* CdS4Sc2 thiospinel: r2SCAN+rVV10 volume 22 Å³/atom
* B-tantalum pentoxide: r2SCAN meta-GGA volume 12 Å³/atom [lab value: Ta2O5 (Pmmm): volume 12.73 Å³/atom (diffraction)]
* Be2Co2Gd in I4/mmm: r2SCAN meta-GGA density 7.26 g/cm³, cohesive energy 4.21 eV/atom, states at Fermi level 0.25 per eV per atom
* La2V3O9 in P4/mmm: r2SCAN meta-GGA magnetic moment 0.1 μB/atom
* RaIn2Po4 in I422, temperature: 300: r2SCAN meta-GGA lattice thermal conductivity along c at 300 K by the Boltzmann equation in r2SCAN 1.20 W/(m K)
* Rb2CrTiCl6 in C2/c: r2SCAN+U+rVV10 density 3.06 g/cm³
* F6MgPb2 in P4_2/mnm: HSE06 hybrid DFT magnetic moment 0.0 μB/atom
* CaNa2O4Pb in C2/m: r2SCAN meta-GGA mass that the first step gives off as O2 4.5 %
* F6K2NaNi in Fm-3m: r2SCAN+U formation energy -2.7 eV/atom
* BFe2Mn in Pnma: GGA-PBE volume 10 Å³/atom
* Co7Si in Im-3m: r2SCAN meta-GGA volume 11 Å³/atom
* Bi2ReO6Cl in P-3m1: r2SCAN+rVV10 formation energy -1.3 eV/atom
* AsFeMnO5 in C2/c: r2SCAN+U formation energy -1.7 eV/atom
* BCRu6Th2 in Fm-3m, NSP calculation: r2SCAN meta-GGA volume 15 Å³/atom
* Cs2O8P2Tc in P-3: r2SCAN meta-GGA density 4.10 g/cm³, energy above competing phases 7 meV/atom, cohesive energy 5.12 eV/atom
* BaF6KY in P-6: HSE06 hybrid DFT magnetic moment 0.0 μB/atom
* defect chalcopyrite HgGa2Te4 in I-4: HSE06+D3 calculated band gap 1.5 eV
* BaFMnSb in P4/nmm: r2SCAN meta-GGA bulk modulus 46 GPa
* I3RbSc in P6_3/mmc: r2SCAN+rVV10 volume 39 Å³/atom
* Rb2SeCl2F4 in I4/mmm: HSE06 hybrid DFT calculated least direct gap 3.80 eV
* NaNi4Sb2 in R-3m: r2SCAN meta-GGA volume 17 Å³/atom
* CrLiTe2 in P-3m1: r2SCAN meta-GGA density 5.54 g/cm³, energy above competing phases -18 meV/atom, cohesive energy 3.15 eV/atom
* CaO9Ti4 in I-4: r2SCAN meta-GGA calculated least direct gap 3.56 eV
* BiCr2GdO6 in Pmc2_1: r2SCAN meta-GGA volume 11 Å³/atom
* Li2N2Th in P-3m1: the RPA on the volume (on PBEsol's orbitals) volume by the RPA 13.04 Å³ per atom [lab value: Li2N2Th (P-3): volume 13.11 Å³/atom (diffraction)]
* MgS3ScTl in P2/m: r2SCAN+rVV10 magnetic moment 0.0 μB/atom
* BaF6HgPb in P-6: DD-r2SCANH with spin-orbit coupling excess of the least direct gap over the band gap by DD-r2SCANH 0.22 eV
* CdCoO3 in Pnma: r2SCAN meta-GGA volume 10 Å³/atom
* CuCrSe2 in P-3m1: r2SCAN+rVV10 volume 17 Å³/atom [lab value: CuCrSe2 (R3m): volume 18.89 Å³/atom (diffraction)]
* NiTi3 in Pm-3n: r2SCAN meta-GGA formation energy -0.2 eV/atom
* manganese ferrite in Imma: r2SCAN+U magnetic moment 2.1 μB/atom [lab value: MnFe2O4 (spinel, Fd-3m): saturation moment per atom 0.714 μB (0 K)]
* Ac2MnNiO6 in Fm-3m, transition: Curie: r2SCAN+U fit to orders, mean field mean-field Curie temperature by the fit to orders 531 K